KLaTi2O6 (space group No. 121), (100) slab, 8.2 Å thick film; DFT (PBEsol); surface energy 1.00 J/m2
In2Ga3P2As3 (space group No. 44), (010) slab, 8.1 Å thick film; PET-OMat-S (machine-learned potential); surface energy 0.55 J/m2
InBP2 (space group R3m), (11-20) surface, 7.4 Å film; DFT (PBE); surface energy 0.10 J/m2
wurtzite MgO (space group No. 186), (10-10) slab, 17.2 Å thick film; DFT (PBEsol); ionization potential 5.46 eV; vs observed: MgO (Fm-3m): ionisation energy = 6.7 eV (MIES)
VSe (space group No. 194); SevenNet-l3i5 (machine-learned potential); heat of formation -0.50 eV atom⁻¹
In2PBr (space group No. 31); DFT (PBEsol) (remark: doubtful); total (electronic + ionic) dielectric constant 24.3
zinc-blende TaC, neutral carbon monovacancy (VC), 32-atom cell, C-rich growth conditions; DFT (PBE); E_f 2.06 eV
S-phase MgCuAl2; r2SCAN meta-GGA; lattice parameter along the a axis 3.994 angstrom; b-axis length 9.218 angstrom; unit cell dimension c 7.028 angstrom; volumetric mass density 3.640 g/cm3; avg. NN distance rNN 2.519 angstrom; shortest interatomic contact 2.484 angstrom; vs observed: a = 4.012, b = 9.265, c = 7.124 Å (diffraction, on the paper's own axes)